Calculated properties

HSE06@PBE run on CdSSeZn in Pmm2, no. 25 finished: theoretical band-gap energy = 1.76 eV; vs observed: Cd0.5Zn0.5S0.5Se0.5 (wurtzite, P63mc): band gap 2.43 eV (film, 300 K, optical transmission)
GGA-PBE run on ordered Li₃Cd₀.₅Zn₀.₅ in R3̄m, no. 166, ε_biax = -2.4% in the (0001) plane finished: theoretical band-gap energy = 0.00 eV